Calculated properties

formula & space group & system & functional & remark & result & experiment \\
\hline
trigonal Sc4Se7Sn & No. 164 & - & rVV10 & - & B0 38 GPa & - \\
cubic RhScZn4 & No. 216 & +2.4% [001] uniaxial strain, lateral dimensions fixed & BLYP & - & ΔE vs. the undeformed cell 5.608 meV per atom; axial stress under uniaxial loading (tensile positive) 4.377 GPa & - \\
monoclinic AlBr4I2MgTl & No. 5 & - & TASK & - & electron band mass 0.81 m_0 & - \\
cubic zinc(II) selenide & - & uniaxial strain ∥ [001]: +3% & r2SCAN+D3(BJ)-ATM & without LO-TO splitting & maximum zone-center phonon frequency (no LO-TO splitting) 208 cm^-1 & unstrained ZnSe (zinc blende, F-43m): highest zone-centre phonon 205 cm⁻¹ (powder, 300 K, Raman scattering) \\
monoclinic CaKO4RbSn & No. 10 & -3% equibiaxial strain in (001) & r2SCAN & - & frequency of the lowest Γ-point optical mode (negative values denote imaginary frequencies) 83.92 cm^-1; ⟨ε∞⟩ 3.395; polarization-averaged long-wavelength refractive index 1.842 & - \\
orthorhombic lithium metatitanate & No. 65 & using the Li2ZrO3 cell parameters & HSE06 & - & computed direct gap Eg,dir 3.736 eV & - \\
La4S2TeSeH4 & C2/m & +1.5% biaxial strain in the (010) plane & LDA (VWN) & - & computed energy band gap 1.82 eV & - \\
tetragonal Ir2LaNbTa & No. 119 & - & PET-OMAD-S (machine-learned potential) & - & frequency of the lowest Γ-point optical mode (negative values denote imaginary frequencies) 86.29 cm^-1 & - \\
rhombohedral scandium aluminate & No. 161 & - & PBEsol & - & static dielectric constant κ 15.5 & - \\
cubic AsAuSr2 & No. 225 & - & r2SCAN & - & cell parameter a 7.616 Å; mass per unit volume 6.724 g cm⁻³; mean nearest-neighbour (NN) spacing 3.298 Å; minimum Au–neighbor distance d_min 3.298 Å & - \\
ZnCdHg2SeS2Te & Pm & - & Stillinger-Weber (force field) & - & arithmetic mean of the Voigt and Reuss shear moduli 25.46 GPa; Young's modulus E in the Hill approximation 67.16 GPa; maximum phonon frequency at Γ (simulation cell) 408.8 cm^-1; mixing energy relative to Cd2Hg2SeS2Te and Zn2Hg2SeS2Te in the Pm structure -1.271 meV per atom; Poisson's ratio (Hill) 0.319; longitudinal sound speed in the polycrystalline material 3.781 km/s & - \\
hexagonal AsN2PV4 & No. 187 & - & PBEsol & - & frequency of the lowest Γ-point optical mode (negative values denote imaginary frequencies) 121.5 cm^-1; phonon resistivity ρph perpendicular to c at T = 300 K 34.68 micro-ohm cm; 300 K lattice-scattering resistivity along c 43.86 micro-ohm cm; electron-phonon coupling strength λ 0.658; electronic mean free path at T = 300 K 2.988 nm & - \\